Simulation summary

Task: estimate the r2SCAN+D3(BJ)-ATM result for Mg4Zn2Te3S3 [P1].
Answer: formation energy -1.11 eV/atom

Q: What does DD-RSH-CAM give for KNaI2Cl4 [P-1]?
A: The computed band gap is 4.62 eV.

Q: What does r2SCAN+D3(BJ)-ATM give for Ba2CaTaO6 (barium calcium tantalum oxide) [C2/m]?
A: The volume is 15.3 Å³/atom.

Q: What does LDA give for Hf2N2Se [Immm]?
A: The formation energy is -1.82 eV/atom.

Task: estimate the r2SCAN result for TiTaSb (titanium tantalum antimonide) [I4/mmm] (under +1.8% shear between [001] and [110]).
Answer: lowest optical phonon at the zone centre (negative if imaginary) 98.75 cm⁻¹

Task: estimate the r2SCAN result for ScZrRuCu [F-43m] (on the lattice of ScZrRuIr).
Answer: phonon-limited resistivity at 300 K 19.3 μΩ cm

Experimentally, Li3BN2 (P42/mnm) at ambient pressure has a volume of 9.45 Å³/atom (diffraction).
Task: estimate the LDA result for Li3BN2 (lithium nitridoborate) [P42/mnm] (P = 10 GPa).
Answer: volume 7.9 Å³/atom

Q: What does PBEsol give for the Ca-La-Al compound Ca2LaAl9 [R-3m]?
A: The formation energy is -0.32 eV/atom.

Task: estimate the GAM result for Rb2AuBr (rubidium gold bromide) [R-3m] (using the Rb2AuCl cell parameters) (remark: without LO-TO splitting).
Answer: highest zone-center phonon frequency 94 cm-1

Task: estimate the PBEsol result for the Y-Ru-In compound Y3Ru2In [P4/mmm] (+1% (110) biaxial strain).
Answer: volume 21.4 Å³/atom

Q: What does AM05 give for TaNiSi (tantalum nickel silicide) [F-43m]?
A: The formation energy is -0.38 eV/atom.

Q: What does rev-vdW-DF2 give for In2Al2P3As [R3m]?
A: The computed smallest direct gap is 0.899 eV.

Task: estimate the LDA+SOC result for LaCu2Al3 [P6/mmm].
Answer: computed band gap 0.00 eV

Task: estimate the RS-DDH result for Al5NP4 [I-4].
Answer: computed band gap 2.30 eV

Task: estimate the LDA result for Ti2MoAlN2 (titanium molybdenum aluminum nitride) [Imm2] (P = 12 GPa).
Answer: density of states within about 0.2 eV of the Fermi level 0.609 states/eV per atom

Q: What does GFN1-xTB (tight binding) give for Ag2PbCl4 (silver lead chloride) [C2/m]?
A: The shear modulus (Hill average) is 7.72 GPa, the Young's modulus (Hill average) is 21.08 GPa, the Poisson's ratio (Hill average) is 0.365, the longitudinal speed of sound in a polycrystal is 2.659 km/s and the transverse speed of sound in a polycrystal is 1.226 km/s.

Q: What does HSE06 give for Al2BP2As [P3m1] (+0.5% (0001) biaxial strain)?
A: The computed band gap is 1.80 eV.

Q: What does DD-PBE0 give for LaHBrI [R3m]?
A: The computed smallest direct gap is 5.025 eV.

Q: What does PET-OMAD-S (machine-learned potential) give for WTi3C4 [Amm2]?
A: The formation energy is -0.06 eV/atom.

Q: What does r2SCAN+SOC give for ordered Ba2Sb0.75P0.25 [Amm2] (remark: doubtful)?
A: The density of states within about 0.4 eV of the Fermi level is 0.497 states/eV per atom.

Q: What does r2SCAN give for AlP (aluminium phosphide) [P42/mnm] (+1.5% (100) biaxial strain)?
A: The volume is 21.8 Å³/atom.

Q: What does LDA give for NaCdPO4 (sodium cadmium orthophosphate) [I-4] ((100) biaxial strain, ε∥ = +3%, ε⊥ = 0)?
A: The computed band gap is 2.99 eV.

Task: estimate the HSE06 result for Be2HgZnTe4 (beryllium mercury zinc telluride) [Cm].
Answer: formation energy -0.41 eV/atom

Q: What does r2SCAN+SOC give for ordered AlSb0.5As0.5 [P4/mmm] (uniaxial ε_[110] = +2.4%, ε⊥ = 0)?
A: The density of states within about 0.2 eV of the Fermi level is 0.475 states/eV per atom, the mean Fermi velocity is 6.164 10⁵ m/s and the uniaxial stress, positive in tension is 2.971 GPa.

Task: estimate the r2SCAN result for Cs2InBr5 (cesium indium bromide) [P4/mmm].
Answer: formation energy -1.70 eV/atom

Task: estimate the optB86b-vdW result for MnCoPtNi [Pmmm].
Answer: volume 12.1 Å³/atom

Q: What does MACE-MPA-0 (machine-learned potential) give for Mg3Hg3S4Te2 [P3m1]?
A: The volume is 28.9 Å³/atom.

Task: estimate the HSE06 result for Ti4WGa3 [P4/mmm].
Answer: density of states within about 0.2 eV of the Fermi level 0.337 states/eV per atom

Q: What does PBEsol give for TiSi2C3 [P3m1] (+0.5% (10-10) biaxial strain)?
A: The lowest optical phonon at the zone centre (negative if imaginary) is 128.1 cm⁻¹, the mean lattice thermal conductivity at 300 K is 121.3 W/(m K), the lattice thermal conductivity across the c axis at 300 K is 153.8 W/(m K), the lattice thermal conductivity along the c axis at 300 K is 56.48 W/(m K) and the mean lattice thermal conductivity at 300 K with a single isotope of each element is 137.0 W/(m K).

Task: estimate the r2SCAN result for paramontroseite VO2 [Pnma] (-2% biaxial strain in the (001) plane).
Answer: density of states within about 0.4 eV of the Fermi level 0.375 states/eV per atom, spin polarisation near the Fermi level 99.88 %, largest spin moment on one atom 0.902 μB, energy relative to the unstrained cell 5.460 meV/atom and mean in-plane stress, positive in tension -4.451 GPa

Task: estimate the r2SCAN result for TiAlO3 (titanium aluminum oxide) [R-3].
Answer: volume 9.5 Å³/atom

Task: estimate the PBEsol result for ScSnIO6 [P312] (remark: without LO-TO splitting).
Answer: highest zone-center phonon frequency 611 cm-1